According to PBEsol, the MnNiSn (110) surface (#216) (4.1 Å thick) (remark: doubtful) has a spin polarization around the Fermi energy of -49.96 %.

At the OFR2 level, a neutral H interstitial in MgTa3B8 (P6/mmm) (48-atom cell, from the pure elements) (remark: doubtful: it includes the strain energy of another functional's geometry) shows a ΔEf of 0.95 eV.

At the r²SCAN level, a neutral Zr interstitial in BaZrIr (P4/nmm) (24-atom cell) shows a displacement d_max of the most displaced host atom of 0.408 Å.

At the MS1 level, Co substituting for Ni in NiC2O4 (P21/c) (1 in 4) (remark: not the ground state) shows a M_tot per cell of 9 Bohr magnetons and a highest spin moment of any atom of 2.737 Bohr magnetons.

At the vdW-DF-C09 level, Mn₃Ni₄Pt (#65) shows a mean density of states in a window of roughly ±0.4 eV centred on EF of 1.081 states/eV per atom, a spin polarization around the Fermi energy of 27.53 % and a highest spin moment of any atom of 3.494 Bohr magnetons.

At the r2SCAN+D3(BJ) level, IrK₄O₄ (#12) shows a calculated largest energy gap near the Fermi level of 0.956 eV and a calculated E_LUMO − E_HOMO of 0.956 eV.

At the HSE06 level, the Mo₂RuV₃ (010) surface (#65) (6.4 Å thick) shows a calculated energy gap of 0.00 eV.

At the LDA level, neutral Pt on the Se site (site 3 of 4) in a sheet of Hf₂PtSe₄Te₂ (27-atom simulation cell, with respect to the elemental phases) (remark: doubtful: it includes the strain energy of another functional's geometry) shows a ΔEf of 1.91 eV.

According to optB86b-vdW, neutral Rh on the Pt site in PtRh₃ (#194) (simulation box of 24 atoms) has a mean density of states in a window of roughly ±0.4 eV centred on EF of 1.808 states/eV per atom.

According to vdW-DF-C09, a (110)-oriented slab of La₅ScZn₄ (thickness ~8 Å, Hg replacing the outermost Zn atoms) has a mean density of states in a window of roughly ±0.2 eV centred on EF of 1.097 states/eV per atom.

At the PBEsol level, a Ni atom occupying a Pt lattice site (site 4 of 4) in AuPt₉V₂ (#123) (substituted fraction x = 1/18) shows a substitution energy E_sub of 0.12 eV.

According to SevenNet-0 (machine-learned potential), Ir₅Mo₄V (#123) has a ΔEf of -0.39 eV per atom.

According to HSE06, a neutral vacant La site in La₂RuZn₃ (#166) (simulation box of 24 atoms) has a mean density of states in a window of roughly ±0.4 eV centred on EF of 0.469 states/eV per atom.

At the HSE06 level, Pd₈SbZn₂ (#12) shows a mean density of states in a window of roughly ±0.4 eV centred on EF of 0.289 states/eV per atom.

According to r2SCAN+D3(BJ)-ATM, the (100) surface of Cs2VF4 (I4/mmm) (8.5 Å film) (remark: not the ground state) has an ionization potential (IP) of 1.45 eV.

At the HSE06 level, a (010) film of TlF (about 9 Å thick) shows an EA of 2.34 eV.

At the HISS level, the Sb₂SrZn (100) surface (#139) (8.7 Å thick) shows a calculated minimum direct band gap of 0.326 eV.

According to HSE06, Hf₄PdPt (#123) has a ΔEf of -0.70 eV per atom.

According to LDA, Al₃CoNiPtZr₃ (#143) has a mean density of states in a window of roughly ±0.4 eV centred on EF of 0.501 states/eV per atom.

When Sn3Y5 (P63/mcm) is measured, the volume is 28.03 Å³/atom (diffraction). According to PBEsol, Sn₃Y₅ (#140) has a volume per atom of 27.0 A^3/atom.

At the r²SCAN level, CN₂Nb₃ (#155) shows an a-axis lattice constant of 5.221 Å and a unit-cell edge length c of 16.48 Å.

At the rVV10 level, BiPd₅Se₂ (#139) shows a compression modulus of 47 GPa.

According to HSE06, an Ag atom occupying an In lattice site (site 1 of 2) in In₅Ti₂ (#127) (substituted fraction x = 1/20) has a mean density of states in a window of roughly ±0.4 eV centred on EF of 0.537 states/eV per atom.

According to HSE06, a Ta atom occupying a Ti lattice site in Pt₇Ti (#12) (substituted fraction x = 1/4) has a substitution energy E_sub of 0.47 eV.